monoclinic ordered In0.75Ga0.25Te0.25S0.75 (No. 6) was studied in r²SCAN, where its hole mass (harmonic mean over directions) equals 1.788 m_e.
Within HSE, cubic Pb2ScNbO6 (No. 225) is found to have a calculated smallest direct gap of 3.666 eV. Measurements on Pb2ScNbO6 (alloy, Pm-3m) find a band gap of 3.2 eV (optical absorption edge).